In the lab, FeWO4 (P2/c) shows an ordered moment of 4.75 μB (for Fe, 30 K, neutron powder diffraction). r²SCAN predicts that ferberite (FeWO<sub>4</sub>) (P2/c) has a density of states within about 0.4 eV of the Fermi level of 0.408 states/eV per atom, a spin polarisation near the Fermi level of -99.41 % and a largest spin moment on one atom of 3.716 μB.